{"formula": "NaLaTi2O6", "sg": "P4/mmm", "case": "-1.6% uniaxial strain along [110]", "xc": "GGA-PBEsol", "elastic strain energy [meV/atom]": 2.526, "σ_uniaxial (tensile > 0) [GPa]": -4.183}
{"formula": "ZnCaGeSb2", "sg": "P-6m2", "xc": "rev-vdW-DF2", "ΔEf [eV atom⁻¹]": -0.26}
{"formula": "Mg6GaSb", "sg": "P-6m2", "case": "on the lattice of In6GaSb", "xc": "r2SCAN+SOC", "electronic density of states near the Fermi level (within about 0.2 eV) [states/eV per atom]": 0.415}
{"formula": "ordered AlP0.25As0.75", "sg": "Pmm2", "xc": "PET-MAD-S 1.6+D3(BJ) (machine-learned potential)", "volume per atom [Å3/atom]": 22.0}
{"formula": "ordered W0.5Mo0.5S2", "case": "atomically thin sheet, in-plane εxx = εyy = +1.5%", "xc": "GFN1-xTB (tight binding)", "elastic strain energy [meV/atom]": 5.089, "mean in-plane stress (σxx + σyy)/2 (negative in compression) [N/m]": 1.740}
{"formula": "NiPdPt2Fe2", "sg": "Cm", "case": "uniaxial strain ε = +1.2% along [100]", "xc": "GGA-PBE", "electronic density of states near the Fermi level (within about 0.2 eV) [states/eV per atom]": 0.852, "spin polarisation in the vicinity of the Fermi level [%]": -53.57, "maximum spin magnetic moment on a single atom [μB]": 2.967}
{"formula": "FeSi-type OsSi", "sg": "P213", "xc": "PW91", "calculated Eg (direct) [eV]": 0.569, "experiment": "band gap = 0.34 eV (direct)"}
{"formula": "ZrSiO4", "sg": "P2", "case": "constrained to the TiSiO4 lattice", "xc": "GGA-PBEsol", "remark": "doubtful", "harmonic average of the effective mass of holes over crystal directions [m₀]": 2.984}
{"formula": "TiP2S6", "sg": "Fdd2", "xc": "r²SCAN", "harmonic average of the effective mass of holes over crystal directions [m₀]": 1.476}
{"formula": "Zn7S6Se", "sg": "Imm2", "xc": "r²SCAN", "ΔEf [eV atom⁻¹]": -0.96}
{"formula": "Cu6RhIr", "sg": "P-6m2", "xc": "GGA-PBEsol", "electronic density of states near the Fermi level (within about 0.2 eV) [states/eV per atom]": 0.902}
{"formula": "ordered Mo0.375W0.625N", "sg": "Cm", "xc": "GGA-PBE", "volume per atom [Å3/atom]": 10.2}
{"formula": "Bi2CuS4", "case": "atomically thin sheet, constrained to the MnBi2S4 lattice", "xc": "GGA-PBEsol", "average distance from each atom to its closest neighbor [angstrom]": 2.624, "distance between the outermost atomic planes [angstrom]": 8.997, "Cu-site bond length averaged over the 6 nearest neighbours [angstrom]": 2.524}
{"formula": "Ti2Pb4Sb2O13", "sg": "Imm2", "xc": "GGA-PBE", "remark": "doubtful", "harmonic average of the effective mass of holes over crystal directions [m₀]": 0.895}
{"formula": "MoLa2N2O2", "sg": "P-6m2", "case": "at 5 gigapascals", "xc": "GGA-PBEsol", "volume strain εV [%]": -2.863}
{"formula": "TiNbCAl", "sg": "R3m", "case": "constrained to the TiNbCSi lattice", "xc": "DFT-LDA", "calculated electronic band gap [eV]": 0.00}
{"formula": "AlGaIn2S5O", "sg": "Cm", "xc": "PBEsol+D3(BJ)", "calculated electronic band gap [eV]": 0.49}
{"formula": "Fe2OSe", "sg": "Cmmm", "xc": "GGA-PBEsol", "volume per atom [Å3/atom]": 13.2}
{"formula": "Ge2CO2", "sg": "I-4m2", "xc": "DFT-LDA", "volume per atom [Å3/atom]": 11.4}
{"formula": "Nb3HfN4", "sg": "Imm2", "case": "+2% (100) biaxial strain", "xc": "PET-OMat-S (machine-learned potential)", "elastic strain energy [meV/atom]": 15.74, "average in-plane stress (tensile positive) [GPa]": 11.00}
{"formula": "AlSb", "case": "sheet, +1.5% uniaxial strain in its plane, at right angles to a shortest lattice vector", "xc": "GGA-PBEsol", "remark": "without LO-TO splitting", "top zone-centre optical mode [1/cm]": 314}
{"formula": "HfGeSi4N8", "sg": "Pm", "xc": "GFN1-xTB (tight binding)", "remark": "doubtful", "me* [m₀]": 6.88}
{"formula": "AgW3", "sg": "P2/m", "case": "at 7.5 gigapascals", "xc": "r²SCAN", "electronic density of states near the Fermi level (within about 0.2 eV) [states/eV per atom]": 0.600}
{"formula": "Pd4PtCo4Fe3", "sg": "Pmm2", "case": "-1.5% (010) biaxial strain", "xc": "GGA-PBEsol", "volume per atom [Å3/atom]": 12.4}
{"formula": "ε-CoSi", "case": "-1% (001) biaxial strain", "xc": "GGA-PBE", "volumetric mass density [g/cm³]": 6.731, "average distance from each atom to its closest neighbor [angstrom]": 2.308, "smallest first-neighbour distance of cobalt [angstrom]": 2.308, "maximum first-shell bond length around cobalt [angstrom]": 2.730, "strain along the (001) plane normal [%]": 0.824, "experiment": "unstrained CoSi (B20, P213): density = 6.5 g/cm³"}
{"formula": "SiTa", "sg": "P6_3/mmc", "xc": "revPBE", "electronic density of states near the Fermi level (within about 0.2 eV) [states/eV per atom]": 0.451, "average electron speed at the Fermi level [10⁵ m/s]": 5.520}
{"formula": "Al3P2As", "sg": "P3m1", "xc": "GGA-PBEsol", "volume per atom [Å3/atom]": 21.3}
{"formula": "CuAu-ordered InCuS2", "case": "uniaxial strain ε = +2% along [100]", "xc": "GGA-PBE", "volume per atom [Å3/atom]": 21.9, "experiment": "unstrained InCuS2 (I-42d): volume = 21.20 Å³/atom (diffraction)"}
{"formula": "ordered Hf0.25Zr0.75S2", "sg": "Pm", "xc": "r²SCAN", "remark": "doubtful: it includes the strain energy of another functional's geometry", "ΔEf [eV atom⁻¹]": -1.76}
{"formula": "Sn3HfSe8", "sg": "I-42m", "xc": "SevenNet-l3i5 (machine-learned potential)", "lowest Γ-point phonon frequency excluding acoustic modes (imaginary reported as negative) [1/cm]": -35.30}
{"formula": "V2ZrN3", "sg": "P-3m1", "xc": "r²SCAN", "remark": "doubtful: it includes the strain energy of another functional's geometry", "ΔEf [eV atom⁻¹]": -1.36}
{"formula": "MgSnN2", "sg": "P3m1", "xc": "r2SCAN+D3(BJ)", "remark": "without LO-TO splitting", "top zone-centre optical mode [1/cm]": 673}